{"compound": "Mg2SnGeO6", "space_group": "R3", "method": "DFT-PBE", "cell length a [Å]": 5.180, "unit-cell edge length c [Å]": 13.79}
{"compound": "aluminum gallium arsenide (AlGaAs2)", "space_group": "#8", "method": "DFT (LDA)", "heat of formation [eV/atom]": -0.38}
{"compound": "scandium sulfide (Sc2S3)", "space_group": "#12", "system": "(010) surface, 10.9-Å-thick slab", "method": "PET-OMat-S (machine-learned potential)", "surface energy per unit area [J m⁻²]": 0.45}
{"compound": "Ga1 O9 P3", "space_group": "#9", "method": "DFT-PBE", "D_calc [g cm⁻³]": 3.119, "mean nearest-neighbour (NN) spacing [Å]": 1.557, "cell length a [Å]": 13.22, "unit cell dimension b [Å]": 6.484, "unit-cell edge length c [Å]": 9.478, "angle between the a and c axes of the conventional cell [degrees]": 126.5}
{"compound": "iron nickel boride (Fe3NiB2)", "space_group": "#42", "system": "(110) surface, 5.4-Å-thick slab", "method": "DFT-PBEsol", "density of states within about 0.2 eV of the Fermi energy [states/eV per atom]": 0.776, "degree of spin polarisation around EF [%]": -41.12, "largest atomic spin magnetic moment [μB]": 2.666}
{"compound": "ZrGeTe", "space_group": "P4/nmm", "system": "(100) surface, 9.6 Å film", "method": "DFT-PBEsol", "calculated energy gap [eV]": 0.00, "expt.": "bulk ZrGeTe (tetragonal ZrSiS-type (PbFCl-type), P4/nmm): band gap = 0 eV (metallic, no gap)"}
{"compound": "zirconium titanium oxide (ZrTiO4)", "space_group": "#12", "method": "DFT-PBEsol", "heat of formation [eV/atom]": -3.32, "expt.": "ZrTiO4 (orthorhombic alpha-PbO2 type, disordered, Pbcn): formation enthalpy = -2015 kJ/mol (powder, 298 K, oxide-melt solution calorimetry with tabulated oxide enthalpies)"}
{"compound": "InAlO3", "space_group": "P63/mmc", "system": "Mg substituting for Al, 1 in 6", "method": "PBE+D3(BJ)", "total spin magnetic moment of the cell [μB]": 0.987, "largest atomic spin magnetic moment [μB]": 0.123}